Within SG4, hexagonal GaPdMo (P-6m2) is found to have an average volume per atom of 15 Å^3/atom. Within PBEsol, tetragonal CdSr2O3 (I4/mmm) is found to have an average volume per atom of 16 Å^3/atom. Measurements on unstrained YSi2 (P6/mmm) find a volume of 17.71 Å³/atom (diffraction). Within PBEsol, hexagonal YSi2 (yttrium disilicide) (P6/mmm) (+0.8% uniaxial strain along [0001]) is found to have an average volume per atom of 19 Å^3/atom. Within PET-MAD-S 1.6 (machine-learned potential), tetragonal ordered RbBaAs0.5Sb0.5 (P4mm) is found to have an average volume per atom of 47 Å^3/atom. Sc6InBi2S3 (C2/m) was studied in r2SCAN+rVV10, where its average volume per atom equals 21 Å^3/atom. Within r2SCAN, monoclinic IrAlLi2O4 (P2/m) (+1% biaxial strain in the (100) plane) is found to have an average volume per atom of 9 Å^3/atom. Within r2SCAN, trigonal Rh9Ta2Zr (P-3m1) (+2% uniaxial strain along [11-20]) is found to have an average volume per atom of 15 Å^3/atom. Within PET-MAD-S 1.6 (machine-learned potential), trigonal MgCa2Te3 (P-3m1) is found to have an average volume per atom of 30 Å^3/atom. In the lab, In2S3 (R-3c) shows a volume of 21.83 Å³/atom (diffraction). Within r2SCAN, In2S3 (R-3c) is found to have an average volume per atom of 22 Å^3/atom. Within r2SCAN, orthorhombic Ag2Cs2SiC3 (Pmm2) is found to have an average volume per atom of 34 Å^3/atom. Within HISS+SOC, rhombohedral AlIn6As6Sb (R3m) is found to have an average volume per atom of 28 Å^3/atom. Within r2SCAN, monoclinic NiSrSi2 (C2/m) is found to have an average volume per atom of 19 Å^3/atom.